SevenNet-0 (machine-learned potential) run on Ge3Se2O4 (space group P1) finished: volume = 19 Å³ per atom
mBJ run on BaMgF4 (barium magnesium fluoride) (space group Cmcm), Au replacing Mg (Au_Mg), 1 of 4 replaced finished: net spin moment of the cell = 1 μB, largest spin moment on one atom = 0.675 μB
PBEsol+D3 run on BiInTe3 (space group P21/m), two-dimensional (2D) nanosheet, thickness of 2 layers (remark: doubtful: the gap is so narrow that the bands may be crossed or inverted) finished: calculated band gap = 0.1 eV
r2SCAN+rVV10 run on In2Ga5P7 (space group Cm), Sn replacing In (Sn_In) (site 2 of 2), 1 of 4 replaced finished: substitution energy = 1.6 eV
r2SCAN+D3(BJ)-ATM run on Ti2Au2AlTl (space group P-4m2) finished: volume = 20 Å³ per atom
MACE-MPA-0+D3(BJ) (machine-learned potential) run on WMo2Se6 (space group Cm) (remark: without LO-TO splitting) finished: top optical phonon = 329 cm⁻¹
B3PW91 run on Fr2AgGaF6 (space group Fm-3m) finished: calculated widest gap near the Fermi level = 4.968 eV, calculated gap between filled and empty levels = 4.968 eV
DFT (r2SCAN) run on ordered ScSe0.8S0.2 (space group I4/m), (100)-oriented surface, 8.5 Å thick finished: density of states within about 0.2 eV of the Fermi level = 0.650 states/eV per atom
PBEsol+D3(BJ) run on Ca2PbBr6 (space group P-31m), (10-10)-oriented surface, 12.6 Å thick (remark: doubtful: it includes the strain energy of another functional's geometry) finished: surface energy = 0.5 J/m²
r2SCAN+SOC run on Y6C2N (space group C2/m), (010) surface, 7.1 Å film finished: work function = 2.9 eV
hybrid DFT (HSE06) run on Ni2SiO4 (nickel orthosilicate) (space group Fd-3m), C replacing Si (C_Si), 1 of 4 replaced (remark: doubtful: it includes the strain energy of another functional's geometry) finished: substitution energy = 7.0 eV
sX-LDA run on SrSeO3 (strontium selenite) (space group Pnma), Sb replacing Se (Sb_Se), Sb doping level: 25% (remark: doubtful: the k-mesh, or the interpolation on it, may be too coarse) finished: calculated widest gap near the Fermi level = 1.073 eV, net spin moment of the cell = 0.333 μB, largest spin moment on one atom = 0.221 μB
DFT (r2SCAN) run on ScZrGe (space group P4/nmm), (001) surface, 22.5 Å film finished: mean distance to the nearest neighbour = 2.856 Å, distance between the film's outermost nuclei = 20.17 Å, shortest distance between two atoms = 2.807 Å
hybrid DFT (HSE06) run on RhNiCuGa, slab model of the (110) surface, about 8 Å thick, with gold in place of the outermost copper finished: calculated band gap = 0.0 eV
PET-OMAD-S (machine-learned potential) run on V5Ga3 (space group I-4m2) finished: bulk modulus = 156 GPa
hybrid DFT (HSE06) run on CeSi2 (space group I41/amd), (110) surface, 5.7 Å film finished: work function = 3.6 eV
DFT-PBEsol run on Hg2Sb2O7 (mercury pyroantimonate) (space group Fd-3m), neutral missing Hg atom (V_Hg), periodic cell with 44 atoms finished: density of states within about 0.4 eV of the Fermi level = 0.362 states/eV per atom
DFT (r2SCAN) run on PtPd3P (space group C2/m) finished: shortest distance between two atoms = 2.377 Å
rigid-ion Morse (force field) run on cubic STO (space group Pm-3m) finished: longitudinal speed of sound in a polycrystal = 7.676 km/s, transverse speed of sound in a polycrystal = 4.368 km/s, elastic Debye temperature = 630.2 K [lab value: longitudinal speed of sound = 8.03 km/s (perovskite structure, polycrystal), transverse speed of sound = 4.77 km/s (perovskite, isotropic aggregate value), Debye temperature = 515 K (from heat capacity below 9 K, on a single crystal)]
BEEF-vdW run on FeIr4Zn, (110) film, about 8 Å thick (remark: not the ground state) finished: net moment = 0.4 μB per atom
MACE-MPA-0 (machine-learned potential) run on lautite (CuAsS) (space group Pnma), Sn replacing As (Sn_As), 1 of 16 replaced finished: substitution energy = -0.2 eV
DFT (r2SCAN) run on WTi2C2Si (space group P3m1), Mn replacing Ti (Mn_Ti) (site 3 of 4), 1 of 16 replaced finished: lattice constant a = 3.058 Å, lattice constant c = 17.59 Å, mean distance from the doped site to its 3 nearest neighbours = 2.037 Å, change in volume per atom = -0.646 %
DFT (r2SCAN) run on YSbS3 (space group P21/m), (010)-oriented surface, 6.1 Å thick finished: electron affinity = 4.4 eV
DFT-PBEsol run on FrSeO2F (space group P21/m), (010)-oriented surface, 16.5 Å thick (remark: doubtful: the cell isn't fully relaxed) finished: calculated smallest direct gap = 3.284 eV